Calculations on rhombohedral Bi2Se3 (R-3m) with PBE+D3(BJ) yield an average volume per atom of 28 Å3/atom. In the lab, it shows a volume of 28.38 Å³/atom (diffraction).

Calculations on neutral antisite Y on the Sc sublattice (Y_{Sc}) in YScIn2N4 (P4/mmm) (32-atom cell) with PBE yield a near-Fermi-level density of states (DOS, window half-width ≈ 0.4 eV) of 0.018 states/eV per atom.

Calculations on a (100)-oriented surface of CoNiSi2 (P21) (13.2 Å film) with PBEsol yield a work function φ of 5.0 eV.

Calculations on a neutral Ga-on-In antisite (site 2 of 2) in In2AlGaS6 (R3) (30-atom cell) with r2SCAN yield a calculated largest Eg near the Fermi energy of 1.099 eV and a calculated HOMO-LUMO energy gap ΔEHL of 1.099 eV.

Calculations on a (001) film of SrSnP (about 9 Å thick (on the ordered crystal's own axes), with In for the outermost Sn) with SCAN yield an electron affinity χ of 4.6 eV.

Calculations on a neutral As-on-Al antisite (next to 2 As and 2 P) in Al4PAs3 (Pmm2) (32-atom cell, from the pure elements) with r2SCAN yield an E_f of 2.8 eV.

With HSE06@PBE, we obtain for ordered Mg0.5Zn0.5Se (P3m1) a calculated Eg^dir of 2.517 eV.

With PBE, we obtain for fcc Pd a ν (Hill average) of 0.385, a longitudinal sound speed in the polycrystalline material of 4.416 km/s, a transverse sound velocity vt of the polycrystalline aggregate of 1.911 km/s and an elastic Debye temperature θD of 258.9 K. As measured, it has a Poisson's ratio of 0.39 (296 K, annealed), a longitudinal speed of sound of 4540 m/s (fcc, 293 K), a transverse speed of sound of 1900 m/s (fcc) and a Debye temperature of 283 K (fcc, 0 K, calorimetric).

Calculations on a neutral Hf-site vacancy (V_{Hf}) in B1 HfN (32-atom cell, N-rich) with PBEsol (remark: doubtful) yield an E_f of -1.3 eV.

Calculations on a freestanding sheet of ordered GeS0.5Se0.5 (P21/m) (1 layer) with PET-MAD-S 1.6 (machine-learned potential) (remark: doubtful: it includes the strain energy of another functional's geometry) yield a ΔHf of -0.2 eV atom⁻¹.

Calculations on ordered Mg0.5Hg0.5S (P4/mmm) with PBE yield a near-Fermi-level density of states (DOS, window half-width ≈ 0.2 eV) of 0.220 states/eV per atom and a mean Fermi speed of 5.277 10⁵ m/s.

With PBE, we obtain for a (11-20)-oriented surface of MnBi (P63/mmc) (6.5 Å film) a calculated energy band gap of 0.0 eV. Experimentally, bulk MnBi (low-temperature phase, NiAs type, P63/mmc) has a band gap of 0 eV (metallic, no gap).